First-principles data

[r2SCAN+rVV10] pseudomorphic Ag film on Pt(111), 1 ML thick (remark: the slab's magnetism may be an artefact): work function = 4.83 eV, shortest distance from the first layer to substrate Pt = 2.85 Å, Bader charge per atom of the first layer = 0.09 e, magnitude of the top layer's Hirshfeld spin moment per atom = 0.00 μB, top layer's d-band centre relative to the Fermi level = -4.18 eV
[scalar-relativistic r2SCAN] an isolated pair of neutral Ta and Au atoms, lowest electronic state found, classical scattering by the repulsive part of the potential, by centre-of-mass energy (remark: not checked against measurements): momentum-transfer cross section (at 100 eV) = 5.41 Å², momentum-transfer cross section (at 300 eV) = 3.64 Å², momentum-transfer cross section (at 1000 eV) = 2.20 Å², momentum-transfer cross section (at 3000 eV) = 1.30 Å²
[r2SCAN+rVV10] zinc-doped tetragonal Hf0.5Zr0.5O2 (space group P42/nmc) with Zn on 3.12% of its cation sites and compensating vacancies on 1.56% of its O sites, Zr16Hf15ZnO63 SQS supercell, one configuration, matched to the polar phase's (111) plane at -2% biaxial strain, own lowest-energy orientation (remark: the tetragonal cell is distorted, and is tetragonal only on average): mean Bader charge of Zn = 1.36 e, mean Bader charge of Hf = 2.73 e, mean Bader charge of Zr = 2.69 e, mean Bader charge of O = -1.35 e
[r2SCAN + a Boltzmann size-effect model] Nb2B3 in No. 63, (010) surface orientation, [001] transport direction, no grain boundaries, purely diffuse surface scattering (remark: not checked against measurements; its bulk resistivity comes from a calculation that missed its lab check): square-wire resistivity at 295 K (5 nm wide) = 23.6 μΩ cm, square-wire resistivity at 295 K (10 nm wide) = 16.1 μΩ cm, square-wire resistivity at 295 K (20 nm wide) = 12.3 μΩ cm
[CCSD(T)//ωB97X-D3(BJ)] homogeneous gas reaction in which TaBr5 and AlH3 swap ligands to yield TaHBr4 and AlH2Br (remark: not checked against measurements): reaction enthalpy at 298 K = -47.9 kJ/mol
[scalar-relativistic MP2] helium–neon neutral-atom pair in isolation, ΔE = E_pair − ΣE_atom, lowest electronic state identified (remark: the same calculation in r2SCAN missed its lab check on noble gases' repulsion below 80 eV): interaction energy (0.25 Å apart) = 329.0 eV, interaction energy (0.3 Å apart) = 217.9 eV, interaction energy (0.35 Å apart) = 150.8 eV, interaction energy (0.4 Å apart) = 108.9 eV, interaction energy (0.45 Å apart) = 82.05 eV, interaction energy (0.5 Å apart) = 64.47 eV
[LAK on r2SCAN geometries] amorphous In-Ga-O with In:Ga = 1:2, O atom (neighbours Ga at 1.84 Å (which has 4 O), Ga at 1.86 Å (5 O), In at 2.40 Å (6 O); 2.36 Å from the defect) at interstitial H (charge -1; as H on metal; nearest metals Ga at 1.5 Å, Ga at 2.2 Å, Ga at 2.8 Å, Ga at 3.1 Å and Ga at 3.7 Å) (remark: such values missed their lab check; a learned potential made the glass; usually not the lowest form at this charge; includes a lasting rearrangement of the glass): quadrupole coupling C_Q of ¹⁷O = -5.48 MHz, field-gradient asymmetry η = 0.39
[r2SCAN+rVV10] wurtzite AlN with 16.7% In on the cation sublattice, single-domain (0001) epitaxial film, -1% biaxial strain, alloy modeled by one Al40In8N48 SQS: clamped-ion piezoelectric constant e33 = -0.57 C/m², internal-strain part of the piezoelectric constant e33 = 1.77 C/m², clamped-ion elastic constant C33 = 469 GPa
[r2SCAN-D4//ωB97X-D3(BJ)] gas-phase ion-pair formation e⁻ + EtCpH → C5H5⁻ (SMILES [C]1=CC=CC1) + C2H5⁺ + e⁻, parent molecule: 1-ethylcyclopentadiene (remark: not checked against measurements): thermochemical threshold energy at 0 K = 11.40 eV
[optB88-vdW//rev-vdW-DF2] reaction Mo(CH2CHCH2)Cp(CO)2* → Mo(CH2CHCH2)(CO)2* + (Cp)* on Mo(110) (remark: this method puts whole depositions too far uphill): reaction energy (each species adsorbed separately) = -0.49 eV
[r2SCAN] Pd4Nb5As4 in No. 87: lattice constant a = 10.549 Å, lattice constant c = 3.780 Å; vs observed: a = 10.446, c = 3.787 Å (diffraction)
[r2SCAN-D4//ωB97X-D3(BJ)] homogeneous gas reaction in which TiBr4 and SiH2Cl2 swap ligands to yield TiBr3Cl and SiH2BrCl (remark: not checked against measurements): activation enthalpy at 298 K (from separated reactants, singlet path) = 101.6 kJ/mol